Computed values

Q: What does MACE-MPA-0 (machine-learned potential) give for VPd7 (space group Fm-3m)?
A: The formation energy per atom is -0.11 eV/atom.

Q: What does r²SCAN+D4 give for Sb3Te4 (space group R-3m) (remark: doubtful: it includes the strain energy of another functional's geometry)?
A: The formation energy per atom is -0.06 eV/atom.

Q: What does PET-OMAD-S (machine-learned potential) give for Pb4Ga4GeS12 (space group P-421c) (+2.4% biaxial strain parallel to (001))?
A: The min. optical phonon freq. at Γ (imag. as negative) is 24.63 cm^-1.

Task: estimate the AM05 result for InAlPAs (space group P3m1).
Answer: conduction-band effective mass 0.09 m₀

Q: What does r2SCAN give for La2OSeF2 (space group R-3m)?
A: The V/N is 18.5 Å3/atom.

Task: estimate the PBEsol result for CdSnZn2Te4 (space group I-4).
Answer: theoretical energy band gap 0.29 eV

Task: estimate the SevenNet-0 (machine-learned potential) result for TaMoRuIr5 (space group Pmm2).
Answer: arithmetic mean of the Voigt and Reuss shear moduli 70.48 GPa, Hill-averaged Young's modulus 196.7 GPa, isotropic Poisson ratio (VRH) 0.396, longitudinal wave velocity of the polycrystalline aggregate 4.685 km/s, polycrystalline transverse sound velocity 1.948 km/s and elastic-constant Debye temperature T_D 266.2 K

Q: What does PBEsol give for Cr4AgZnSe8 (space group F-43m)?
A: The net magnetization is 0.79 Bohr magnetons per atom.

Q: What does r2SCAN give for Ta3NbO10 (space group P1) (+1.5% uniaxial strain along [100])?
A: The energy relative to the unstrained structure is 1.287 meV/atom and the stress along the uniaxial loading direction (positive for tension) is 2.523 GPa.

Task: estimate the LDA result for HgGeSe (space group Pmn21) (+3.6% biaxial strain parallel to (001)) (remark: doubtful).
Answer: energy relative to the unstrained structure 14.52 meV/atom

Q: What does PBEsol give for CdSiO3 (space group R-3)?
A: The theoretical minimum direct band gap is 2.562 eV.
In experiments on CdSiO3 (P21/c), the band gap is 5.1 eV (powder, 10 K, synchrotron UV-VUV luminescence excitation edge).

Task: estimate the r2SCAN result for Pt3PbSb2 (space group Cmcm).
Answer: electronic DOS in a window of about ±0.4 eV centered on the Fermi energy 0.443 states/eV per atom